First-principles data

Within SevenNet-l3i5 (machine-learned potential), VNiAsO$_6$ (Cc) (remark: without LO-TO splitting) is found to have a highest zone-center phonon frequency of 942 cm-1.
tetragonal FeZr$_2$ (+1.5% uniaxial strain along [100]) was studied in PBEsol (remark: without LO-TO splitting), where its highest zone-center phonon frequency equals 254 cm-1.
MgH$_2$TeO$_5$ (C2/c) was studied in PBEsol (remark: without LO-TO splitting), where its highest zone-center phonon frequency equals 3094 cm-1.
Within PBEsol, Na2LiSbO4 (P-6m2) (-1% biaxial strain in the (0001) plane) (remark: without LO-TO splitting) is found to have a highest zone-center phonon frequency of 797 cm-1.
Within PBEsol, zinc blende InP (F$\bar{4}$3m) (+2.4% shear strain between [110] and [001]) (remark: without LO-TO splitting) is found to have a highest zone-center phonon frequency of 301 cm-1. In the lab, unstrained InP (zinc blende, F-43m) shows a highest zone-centre phonon of 305 cm⁻¹ (single crystal, 300 K, Raman scattering).
1T-HfSe$_2$ (P$\bar{3}$m1) (-3% biaxial strain in the (0001) plane) was studied in PBE+D3(BJ) (remark: without LO-TO splitting), where its highest zone-center phonon frequency equals 231 cm-1.
Sn$_2$KRbO$_3$ (R$\bar{3}$m) (+1% biaxial strain in the (0001) plane) was studied in PBE (remark: without LO-TO splitting), where its highest zone-center phonon frequency equals 599 cm-1.
Within PBEsol, a sheet of GeSc2Te4 (remark: without LO-TO splitting) is found to have a highest zone-center phonon frequency of 256 cm-1.
Ti$_2$SnO$_6$ (C222) was studied in rigid-ion Morse (force field) (remark: without LO-TO splitting), where its highest zone-center phonon frequency equals 947 cm-1.
ordered Sr$_{0.5}$Ca$_{0.5}$RuO$_3$ (Imm2) was studied in SevenNet-l3i5 (machine-learned potential) (remark: without LO-TO splitting), where its highest zone-center phonon frequency equals 561 cm-1.
Within PBE, ordered Ba$_{0.5}$Sr$_{0.5}$TiO$_3$ (P4/mmm) (+1.5% uniaxial strain along [001]) (remark: without LO-TO splitting) is found to have a highest zone-center phonon frequency of 646 cm-1.
Within PET-OMat-S (machine-learned potential), In$_2$ZnCe$_2$Li (P$\bar{6}$m2) (remark: without LO-TO splitting) is found to have a highest zone-center phonon frequency of 326 cm-1.